DFT results

compound; symmetry; system; experiment; method; remark; result
2H-silver aluminate; -; biaxially strained by -1% in the (0001) plane; -; PET-OMAD-S (machine-learned potential); -; "mean lattice thermal conductivity at 300 K 45.54 W/(m K); lattice thermal conductivity across the c axis at 300 K 50.58 W/(m K); lattice thermal conductivity along the c axis at 300 K 35.46 W/(m K); mean lattice thermal conductivity at 300 K with a single isotope of each element 46.11 W/(m K)"
sphalerite (zinc sulfide); -; +3% shear deformation between [110] and [001]; unstrained ZnS (F-43m): thermal conductivity 27 W/(m K) (300 K); r2SCAN meta-GGA; -; "mean lattice thermal conductivity at 300 K 32.45 W/(m K); mean lattice thermal conductivity at 300 K with a single isotope of each element 36.31 W/(m K)"
HfZrO4; Cmmm; at 3 GPa; -; PET-OMAD-S (machine-learned potential); -; "mean lattice thermal conductivity at 300 K 17.45 W/(m K); mean lattice thermal conductivity at 300 K with a single isotope of each element 17.60 W/(m K)"
ZnIn2GeN4; I-42m; -; -; PET-MAD-S 1.6+D3(BJ) (machine-learned potential); -; "mean lattice thermal conductivity at 300 K 44.99 W/(m K); lattice thermal conductivity across the c axis at 300 K 45.18 W/(m K); lattice thermal conductivity along the c axis at 300 K 44.59 W/(m K); mean lattice thermal conductivity at 300 K with a single isotope of each element 46.63 W/(m K)"
ordered InP₀.₇₅As₀.₂₅; R3m, #160; -; -; PET-OMat-S (machine-learned potential); -; "mean lattice thermal conductivity at 300 K 28.32 W/(m K); lattice thermal conductivity across the c axis at 300 K 29.56 W/(m K); lattice thermal conductivity along the c axis at 300 K 25.85 W/(m K); mean lattice thermal conductivity at 300 K with a single isotope of each element 28.42 W/(m K)"
CuSiPS; R3m, #160; -; -; DFT (PBEsol); doubtful; "mean lattice thermal conductivity at 300 K 20.64 W/(m K); lattice thermal conductivity along the c axis at 300 K 15.18 W/(m K); mean lattice thermal conductivity at 300 K with a single isotope of each element 20.93 W/(m K)"
Mg₆SeO₅; P31m, #157; -; -; r2SCAN meta-GGA; -; "mean lattice thermal conductivity at 300 K 14.57 W/(m K); lattice thermal conductivity across the c axis at 300 K 13.06 W/(m K); lattice thermal conductivity along the c axis at 300 K 17.60 W/(m K); mean lattice thermal conductivity at 300 K with a single isotope of each element 15.26 W/(m K)"
ordered In₀.₅Al₀.₅P₀.₅As₀.₅; R3m, #160; biaxially strained by +0.5% in the (0001) plane; -; PET-MAD-S 1.6 (machine-learned potential); -; "mean lattice thermal conductivity at 300 K 32.87 W/(m K); lattice thermal conductivity across the c axis at 300 K 34.66 W/(m K); lattice thermal conductivity along the c axis at 300 K 29.29 W/(m K); mean lattice thermal conductivity at 300 K with a single isotope of each element 32.94 W/(m K)"
MgZn₂Se₃; I4̄m2, #119; biaxially strained by -2% in the (001) plane; unstrained MgZn2Se3 (alloy, P63mc): thermal conductivity 2.287 W/(m K) (295 K, photopyroelectric calorimetry); r2SCAN meta-GGA; -; "mean lattice thermal conductivity at 300 K 13.75 W/(m K); lattice thermal conductivity across the c axis at 300 K 15.24 W/(m K); mean lattice thermal conductivity at 300 K with a single isotope of each element 14.46 W/(m K)"
ordered Mg₀.₅Zn₀.₅O; I4₁/amd, #141; -; -; r2SCAN meta-GGA; -; "mean lattice thermal conductivity at 300 K 16.33 W/(m K); lattice thermal conductivity across the c axis at 300 K 16.84 W/(m K); lattice thermal conductivity along the c axis at 300 K 15.33 W/(m K); mean lattice thermal conductivity at 300 K with a single isotope of each element 16.56 W/(m K)"
CaMg2Sb2; P-3m1; -; thermal conductivity 4.55 W/(m K) (polycrystal, 295 K, laser flash); DFT (PBEsol); -; "mean lattice thermal conductivity at 300 K 5.215 W/(m K); lattice thermal conductivity across the c axis at 300 K 5.196 W/(m K); lattice thermal conductivity along the c axis at 300 K 5.252 W/(m K); mean lattice thermal conductivity at 300 K with a single isotope of each element 5.272 W/(m K)"
ordered Ge₀.₅Si₀.₅C; P4̄m2, #115; -; -; PET-OMAD-S (machine-learned potential); -; "mean lattice thermal conductivity at 300 K 208.6 W/(m K); lattice thermal conductivity across the c axis at 300 K 220.2 W/(m K); lattice thermal conductivity along the c axis at 300 K 185.5 W/(m K); mean lattice thermal conductivity at 300 K with a single isotope of each element 342.4 W/(m K)"